| Formula | Space group | Case | Functional | Remark | Result | measured |
|---|---|---|---|---|---|---|
| MgB4 | Pnma | Cu substituting for B (6-fold site), 1 in 32 | r2SCAN meta-GGA | - | energy of substitution 2.94 eV | - |
| tantalum nitride | P6_3/mmc | - | r2SCAN meta-GGA | - | unit cell dimension a 2.948 angstrom; unit-cell parameter c 5.633 angstrom; volumetric mass density 15.28 g/cm³; mean nearest-neighbour distance 2.209 angstrom; average distance from Ta to its 6 nearest neighbors 2.209 angstrom | a = 3.048, c = 4.918 Å (diffraction); TaN (hexagonal, P-62m): density 14.36 g/cm³ (theoretical density) |
| Ti3GaCN | P-3m1 | neutral Ti monovacancy (V_Ti) (next to 3 N), 48-atom host supercell | HSE06 hybrid DFT | - | density of states within about 0.4 eV of the Fermi energy 0.275 states/eV per atom | - |
| YPdAs2 | P4/nmm | - | GGA-PBEsol | - | elastic tensor component C33 142.9 GPa; elastic tensor component C44 46.93 GPa; Voigt-Reuss-Hill Poisson ratio ν_VRH 0.306; speed of sound (longitudinal, polycrystalline) 4.511 km s⁻¹; polycrystalline transverse sound velocity 2.384 km s⁻¹; elastic Debye temperature θ_D 297.8 K | - |
| Hf2Zr2SnS10 | C2/m | - | rVV10 | without LO-TO splitting | highest phonon wavenumber at q = 0 (without LO–TO splitting) 328 cm⁻¹ | - |
| Ga3B2NP4(11-20) surface | R3m | t_film = 6.9 Å | HISS+SOC | - | theoretical minimum direct band gap 2.159 eV | - |
| tellurium | P3_121 | substitutional Ca (Ca_Te), x_Ca = 5.56% | PBEsol+D3 | - | theoretical gap between the highest occupied and lowest unoccupied levels 0.000 eV | - |
| NpCu2Ge2 | I4/mmm | - | r2SCAN meta-GGA | - | atomic volume 17.0 Å³/atom | - |
| Sn2Ge2S3Se5 | P3m1 | - | r2SCAN meta-GGA | - | theoretical gap between the highest occupied and lowest unoccupied levels 0.119 eV | - |
| Sr4Pd4Au4As4Bi3Sb | I4mm | - | HSEsol | - | theoretical energy band gap 0.00 eV | - |
| ordered LuSe0.25S0.75 | Pm-3m | - | r2SCAN+D4+SOC | - | density of states within about 0.4 eV of the Fermi energy 0.390 states/eV per atom | - |
| Sc2NiAl8 | P4/mmm | Lu substituting for Sc (Lu_Sc), sublattice concentration 1/8 | r2SCAN meta-GGA | - | energy of substitution 0.17 eV | - |
| Ru3Co4Ge2Si2 | P3m1 | Mn substituting for Ru (Mn_Ru) (7-fold site), sublattice concentration 1/9 | r2SCAN meta-GGA | - | energy of substitution -0.25 eV | - |
| CsClF6(11-20) surface | R-3m | t_film = 14.3 Å | GGA-PBEsol | - | surface energy 0.09 J/m^2 | - |
| SrNiCuSi | R3m | - | SevenNet-0 (machine-learned potential) | - | arithmetic mean of the Voigt and Reuss shear moduli 25.07 GPa; Hill Young's modulus E_H 67.00 GPa; elastic tensor component C11 151.9 GPa; elastic tensor component C12 78.37 GPa; elastic tensor component C13 31.64 GPa; elastic tensor component C33 80.56 GPa | - |
| Ga4Al4N7As | Cm | neutral N monovacancy (V_N) (site 2 of 7), 32-atom supercell, referenced to the pure elements | DFT-LDA | doubtful: it includes the strain energy of another functional's geometry | formation energy E_f 3.62 eV | - |
| PtAuGa2 | Pmc2_1 | - | SevenNet-0 (machine-learned potential) | doubtful: it relaxed to a cell whose proportions differ from the given one's by over 8% | incompressibility 97 GPa | - |
| IrSbP | P21/c | (010) surface, 6.2 Å film | DFT-LDA | - | conduction band minimum below the vacuum level 4.73 eV | - |
| lanthanum oxybromide | - | film, in (101) orientation,, about 14 Å thick, with antimony in place of the outermost lanthanum | HSE06 hybrid DFT | - | theoretical minimum direct band gap 3.905 eV | - |
| Cd4Zn4Se7Te | Pm | neutral Se vacancy (site 5 of 7), 32-atom cell, from the pure elements | r2SCAN meta-GGA | - | formation energy E_f 2.96 eV | - |
| LaPdHg | P31m | neutral Hg vacancy, 27-atom cell, from the pure elements | PET-OMat-S (machine-learned potential) | - | formation energy E_f 1.53 eV | - |
| V3Mo2Pd | P4/mmm | - | PET-OMat-S (machine-learned potential) | - | atomic volume 14.6 Å³/atom | - |
| SrRh2Sn2(100) surface | I4/mmm | t_film = 6.6 Å | rev-vdW-DF2 | doubtful: it includes the strain energy of another functional's geometry | surface energy 1.18 J/m^2 | - |
| La6PSb5 | C2/m | - | HSE06 hybrid DFT | doubtful: it includes the strain energy of another functional's geometry | enthalpy of formation -1.54 eV atom⁻¹ | - |
| CuCNSe | R3m | - | DFT-LDA | - | theoretical energy band gap 1.64 eV | - |
| ScMn3Ni8 | P3m1 | Zn substituting for Ni (Zn_Ni) (site 1 of 4), sublattice concentration 1/24 | MACE-MPA-0 (machine-learned potential) | - | energy of substitution -0.11 eV | - |
| copper germanide | P6_3/mmc | neutral Cu antisite on the Ge site (Cu_Ge), Cu-rich case, periodic cell with 24 atoms | DFT-LDA | doubtful: it includes the strain energy of another functional's geometry | formation energy E_f 0.17 eV | - |
| Ti2CoIrAs2 | P-4m2 | - | r2SCAN+rVV10 | doubtful: it includes the strain energy of another functional's geometry | E_mix (ref. TiIrAs and TiCoAs, both F-43m) 25.81 meV per atom | - |
| In2Au4BiSb | Amm2 | - | rMS-RPBEl | - | theoretical energy band gap 0.00 eV | - |
| ZrWO4 | I4_1/amd | - | PET-OMAD-S (machine-learned potential) | without LO-TO splitting | highest phonon wavenumber at q = 0 (without LO–TO splitting) 619 cm⁻¹ | - |
| PtAuAg2 | Pmm2 | - | r2SCAN meta-GGA | - | unit cell dimension a 2.835 angstrom; cell parameter along the b axis 4.085 angstrom; unit-cell parameter c 5.769 angstrom; volumetric mass density 15.11 g/cm³; mean nearest-neighbour distance 2.835 angstrom; shortest interatomic contact 2.835 angstrom | - |
| RhPt3Cu12 | P4/mmm | Ni substituting for Cu (site 3 of 5), 8.33% Ni | r2SCAN meta-GGA | - | density of states within about 0.4 eV of the Fermi energy 0.714 states/eV per atom | - |